With PBE, we obtain for ScTaFe2 (Fm-3m) (remark: doubtful) a mean density of states in a window of roughly ±0.2 eV centred on E_F of 0.258 states/eV per atom and a Fermi velocity averaged over the Fermi surface of 2.538 10⁵ m/s.
Calculations on TaNbRu2 (P4/mmm) with LDA (remark: doubtful: it includes the strain energy of another functional's geometry) yield a ΔH_f of -0.23 eV atom⁻¹.
Calculations on Pt2As (P4/nmm) with PBE yield a mean atomic volume of 17.2 Å^3/atom.
Calculations on AlP (aluminum monophosphide) (P-6m2, no. 187) with SCAN yield a mean density of states in a window of roughly ±0.2 eV centred on E_F of 0.269 states/eV per atom, a Fermi velocity averaged over the Fermi surface of 12.51 10⁵ m/s and a total energy per atom referenced to the wurtzite (B4) structure of 593.1 meV per atom.
With PBEsol, we obtain for WTiO4 (Pmn21) (at 4 GPa) a calculated band gap E_g of 0.00 eV.
Calculations on N2O3Ti3 (Cmc21, no. 36) with SCAN yield a calculated minimum direct band gap of 2.154 eV.
Calculations on Al5AsSb4 (I-4, no. 82) with PBEsol yield a bulk modulus of 57 GPa.
Calculations on trigonal barium silicide (P-3m1, no. 164) (biaxial ε_∥ = -4.5%, (0001) plane) with PBEsol yield a calculated band gap E_g of 0.00 eV. As measured, unstrained BaSi2 (Pnma) has a band gap of 1.24 eV (diffuse reflectance).
With WC, we obtain for AsGa3P2 (P3m1, no. 156) a mean atomic volume of 21.4 Å^3/atom.
With LDA, we obtain for AlAsGa2Sb2 (P3m1, no. 156) (biaxial ε_∥ = +1.5%, (0001) plane) a calculated band gap E_g of 0.00 eV.
With MACE-MPA-0 (machine-learned potential), we obtain for O6Pb2SnTi (P4mm, no. 99) (biaxial ε_∥ = +2%, (001) plane) an E(ε) − E(0) of 5.464 meV per atom and a half-trace of the in-plane stress tensor (compression negative) of 3.484 GPa.
Calculations on BaMnSb2 (I4/mmm, no. 139) with PBE (remark: not the ground state) yield a total magnetic moment per atom of 1.06 μ_B/atom.